Calculated properties

V2AlC MAX phase in P63/mmc, N substituting for C, 1 in 8 / r²SCAN+D3(BJ)-ATM / DOS within ~0.4 eV of EF 0.534 states/eV per atom
InN in F-43m, Mg substituting for In, 1 in 16 / LAK (remark: doubtful: it includes the strain energy of another functional's geometry) / substitution energy 0.11 eV
hexagonal CsMgCl3 in P63/mmc, (11-20) surface, 11.2 Å film / PBE / theoretical Eg 4.57 eV; vs lab value: bulk CsMgCl3 (P63/mmc): band gap 8.5 eV
Ge2SbGaTe5 in #156, cadmium at the gallium position (CdGa), 1 in 4 / rev-vdW-DF2 / substitution energy -0.03 eV
GaAlSb2 in P-4m2, (100) surface, 19.6 Å film / PBE+D3 (remark: doubtful: it includes the strain energy of another functional's geometry) / surface energy 0.67 J/m^2
HfCl4 in #13 / PBE+D3(BJ) / mean atomic volume 27.3 A^3/atom; vs lab value: volume 27.35 Å³/atom (diffraction)
sellaite (MgF2), neutral hydrogen interstitial (H_i), 24-atom cell / PBE+D3(BJ) / total spin moment ms of the cell 1 μB / maximum local spin moment 0.579 μB
ordered AgCl0.5Br0.5 in #156 / PBEsol / unit cell dimension a 4.267 Å / c 6.879 Å
Ga2AlSb3 in Imm2, (010) surface, 19.5 Å film / PBEsol / conduction band minimum below the vacuum level 4.14 eV
ScTaC2 in #166, boron at the carbon position (BC), 1 in 14 / PBE / DOS within ~0.4 eV of EF 0.191 states/eV per atom
Ta3CN2 in Imm2, (010) surface, 13.5 Å film / PBE / DOS within ~0.2 eV of EF 0.362 states/eV per atom
HfZr3CN3 in I4mm, O substituting for N (next to 1 Hf and 5 Zr), 16.7% O / PBEsol / DOS within ~0.4 eV of EF 0.280 states/eV per atom
H4MnO2Cl2 in #12 / HSE06 / magnetic moment per atom 0.56 μB/atom
ordered Si0.5Ge0.5 in #12, neutral germanium-on-silicon antisite (GeSi) (site 3 of 3), 36-atom cell / optB88-vdW / theoretical max. energy gap near EF 0.523 eV / theoretical gap between the highest occupied and lowest unoccupied levels 0.523 eV; vs lab value: Si0.5Ge0.5 (alloy, amorphous): optical gap 1.43 eV (film, hydrogenated a-Si,Ge:H, about 50 at.% Ge, magnetron sputtered, Tauc plot)
InCu3O2 in #166 / LDA / DOS within ~0.2 eV of EF 0.071 states/eV per atom
RhSi(010) in #14, 9.2 Å film / PET-OMAD-S (machine-learned potential) / surface energy 1.91 J/m^2
MoSBr(001) in #216, 15.1 Å film / PBE / conduction band minimum below the vacuum level 4.42 eV
In4AlP3As2 in R3m, Zn substituting for In (site 4 of 4), 6.25% Zn / PBEsol (remark: doubtful) / total spin moment ms of the cell 0.002 μB / maximum local spin moment 0.000 μB
Si3H in #164, 2D sheet, 1 layer / rev-vdW-DF2 / cleaving energy 0.22 J/m^2
CrBr3 in #148 / LDA / theoretical Eg 1.12 eV; vs lab value: optical gap 1.68 eV (4.2 K, optical absorption)
Ta2NbSi6(001) in #21, 6.6 Å film / WC / WF 4.24 eV
monoclinic Sc2O3(100), 17.2 Å film / PET-MAD-S 1.6 (machine-learned potential) / surface energy 1.35 J/m^2
ordered Mg0.5Zn0.5S0.75Se0.25(11-20) in #156, 9.8 Å film / r²SCAN / theoretical Eg 3.13 eV
Co2AlSi2(0001) in #164, 13.9 Å film / PBE / mean nearest-neighbour (NN) spacing 2.313 Å / vertical distance between the film's topmost and bottommost nuclei 12.35 Å / shortest interatomic contact 2.247 Å
ordered Ge0.625Si0.375 in #156, neutral missing germanium atom (VGe) (site 3 of 5), 32-atom cell, Ge-rich / MS2 (remark: doubtful: it includes the strain energy of another functional's geometry) / energy of formation 2.83 eV
β-Si3N4 / PBEsol / ΔEf -1.17 eV/atom; vs lab value: formation enthalpy -1.226 eV/atom (powder, 298.15 K, fluorine combustion calorimetry)
Ti2CN(001) in #59, 18.1 Å film / PBEsol / mean nearest-neighbour (NN) spacing 2.083 Å / vertical distance between the film's topmost and bottommost nuclei 16.53 Å / shortest interatomic contact 1.992 Å
InGaAs2 in P3m1, neutral Ga-on-As antisite (next to 1 Ga and 3 In), 32-atom cell / PBEsol / average outward displacement of the defect's nearest neighbors -0.006 Å / largest host-atom relaxation distance 0.098 Å
RuNi(11-20) in #166, 7.9 Å film / PBE / mean nearest-neighbour (NN) spacing 2.492 Å / vertical distance between the film's topmost and bottommost nuclei 6.252 Å / shortest interatomic contact 2.473 Å
TaMoC2 in #187 / PBEsol / DOS within ~0.4 eV of EF 0.492 states/eV per atom
Ti2PtNiGe2 in #160 / BLYP / hole effective mass mh* harmonically averaged over directions 1.014 m0
Pt2Pd3 in Immm, (110) surface, 9.1 Å film / PBEsol (remark: doubtful) / DOS within ~0.2 eV of EF 2.036 states/eV per atom